Calculated properties

When rhombohedral LaCaSe2 in R-3m, No. 166 is calculated with SevenNet-l3i5 (machine-learned potential), the cell volume per atom is 27.4 Å3/atom.
When rhombohedral Si3Ge7 in R3m, No. 160 is calculated with PET-OMAD-S (machine-learned potential), the cell volume per atom is 21.8 Å3/atom.
When tetragonal Ru2Nb in I4/mmm, No. 139 is calculated with PET-OMat-S (machine-learned potential), the cell volume per atom is 15.4 Å3/atom.
We ran PBEsol on La3Y3InGa2Ge3 in C2 (-3% biaxial strain in the (001) plane) and found that its cell volume per atom is 24.2 Å3/atom.
When cubic ReO3 in Pm-3m (+1% uniaxial strain along [111]) is calculated with WC, the cell volume per atom is 13.3 Å3/atom. Measurements on unstrained ReO3 (Pm-3m) find a volume of 13.02 Å³/atom (diffraction).
We ran r2SCAN on Ga3Al2BP6 in P3m1 and found that its cell volume per atom is 19.0 Å3/atom.
We ran HSE12 on VMoSiGe3 in Cm and found that its cell volume per atom is 14.0 Å3/atom.
When In4BiSb3 in P-43m (+1.6% uniaxial strain along [001]) is calculated with CAM-B3LYP, the cell volume per atom is 35.5 Å3/atom.
When trigonal TiZrSe2Te2 in P3m1, No. 156 (+1% uniaxial deformation along [11-20]) is calculated with r2SCAN+D3(BJ), the cell volume per atom is 26.6 Å3/atom.
We ran PBEsol on SrRuO4F in C2/m and found that its cell volume per atom is 19.2 Å3/atom.
We ran PBEsol0 on InFeF6 in P-1 and found that its cell volume per atom is 14.2 Å3/atom.
We ran TM on Cs2Al2Sb2S in C2/m and found that its cell volume per atom is 33.0 Å3/atom.
When rhombohedral InB4NAs4 in R3m, No. 160 (-1.2% equibiaxial strain in (10-10)) is calculated with vdW-DF2, the cell volume per atom is 15.1 Å3/atom.
When YAlO3 in P3m1 (-2% biaxial strain in the (0001) plane) is calculated with PBEsol, the cell volume per atom is 11.8 Å3/atom. As measured, unstrained YAlO3 (P63/mmc) has a volume of 12.34 Å³/atom (diffraction).
We ran r2SCAN on cubic Cd3ZnSe4 in P-43m, No. 215 and found that its cell volume per atom is 27.2 Å3/atom.
We ran MACE-MPA-0+D3(BJ) (machine-learned potential) on tetragonal ZnCu2Cl4 in I-42m, No. 121 and found that its cell volume per atom is 20.6 Å3/atom.